First-principles data

HSE (33% exact exchange) run on ZnSe:N (N_N = 10^16.89 cm⁻³, T_growth = 1000 °C, anion share = 0.31) finished: acceptor level = 0.0820 eV
DFT (r2SCAN) run on Mo2Ni3Si (No. 194) (remark: the magnetic order is undecided) finished: largest atomic moment = 0.42 μB, magnetisation = 0.23 T, size of the spin polarisation at Fermi level = 16 %, lead of parallel spins over the best other order = 0.0 meV per magnetic atom
VASP (PBE, half hole) run on −0.3%-strained H2P–Si(O)–Si–F dimer configuration finished: Si 2p shift of the right atom = 0.94 eV
DFT (PBE) run on BaAlSi (No. 187) finished: volume = 27.8 Å³ per atom
BEEF-vdW, on RPBE's structures run on La2Pt2InSnGe2 (Immm), (001) surface finished: adsorption energy of H by BEEF-vdW = -0.12 eV
r2SCAN+rVV10 run on BaCaAs (I4/mmm) finished: energy of formation = -1.18 eV per atom
DFT (r2SCAN) run on LaNiAlGe2 (No. 107) finished: density = 6.55 g/cm³, energy above competing phases = 93 meV/atom, cohesive energy = 4.63 eV/atom, states at Fermi level = 0.39 per eV per atom
r2SCAN+rVV10 run on bismuth sulfide chloride (No. 166) finished: net moment = 0.00 μB per atom
DFT (r2SCAN) run on Y2TeS2 (Immm) finished: density = 4.05 g/cm³, energy above competing phases = 0 meV/atom, cohesive energy = 5.45 eV/atom
DFT (r2SCAN) run on ThURhPt3 (No. 115) finished: largest atomic moment = 1.70 μB, magnetisation = 0.00 T, size of the spin polarisation at Fermi level = 0.0 %
Our DFT code (PBE) run on −2%-strained heterostructure on GaN with the barrier sequence (AlN)_10(GaN)_2, a top contact of NbC and In incorporated in channel plane 3 (remark: planes in order from the GaN) finished: sheet density = 17.7 10¹²/cm², mean barrier height = 2.13 eV, least buckling of a nitride plane = 0.61 Å, depth of the electron gas = 5.96 Å, subband splitting = 1.12 eV
r2SCAN+rVV10 run on LaRh2As2 (No. 129) finished: volume = 18.4 Å³ per atom
VASP (PBEsol with hybrid band edges) run on WSe2:Nb (N_Nb = 10^19 cm⁻³, T_growth = 1000 °C, anion share = 0.7) (remark: in holes, at the solubility limit) finished: log10 of the doping limit per cm³ = 20.78
DFT (r2SCAN) run on HfZr2 (Cmcm), (310) surface finished: work function = 3.75 eV
DFT (r2SCAN) run on Li2CaO2 (No. 164) finished: energy of formation = -2.46 eV per atom
DFT (r2SCAN) run on Ca3O2(OH)2 (No. 166) finished: electronic permittivity by r2SCAN = 3.06
Our DFT code (r2SCAN) run on GaP doped to 10^15.6 cm⁻³ with carbon and heat-treated at 475 °C following growth at 1000 °C in 10^−1 bar of hydrogen with the anion chemical potential a fraction 0.5 of the way from the anion-poor to the anion-rich limit finished: log10 of the holes per cm³ = 15.60, supersaturation = 0.187 eV
the learned potential PET-MAD (on structures that it relaxed and DFT didn't) run on spinel magnesium indium oxide (No. 227), ion: Mg, by: vacancy finished: migration barrier for Mg by vacancies, by a learned potential = 0.52 eV, migration barrier for Mg by vacancies in all three directions, by a learned potential = 0.52 eV
Our DFT code (PBEsol) run on Si: the Si(001) surface with 1 P and 2 H added, and 2 Si removed, structure 3b0d3c finished: energy from the start = -0.08 eV
r2SCAN+rVV10 run on α-gold monoselenide finished: exfoliation energy = 25.2 meV/Å², exfoliation energy without the dispersion term = 6.5 meV/Å²
DFT (r2SCAN) run on ErNiIn2 (Cmcm) finished: volume = 20.2 Å³ per atom
r2SCAN+rVV10 run on ScPS4 (P-1), (001) surface finished: surface energy = 0.13 J/m²
DFT (r2SCAN) run on CuNb2PS2 (No. 186) finished: net moment = 0.00 μB per atom
DFT (r2SCAN) run on elpasolite Cs2NaInF6 finished: volume = 17.5 Å³ per atom [measured: volume = 17.65 Å³/atom (diffraction)]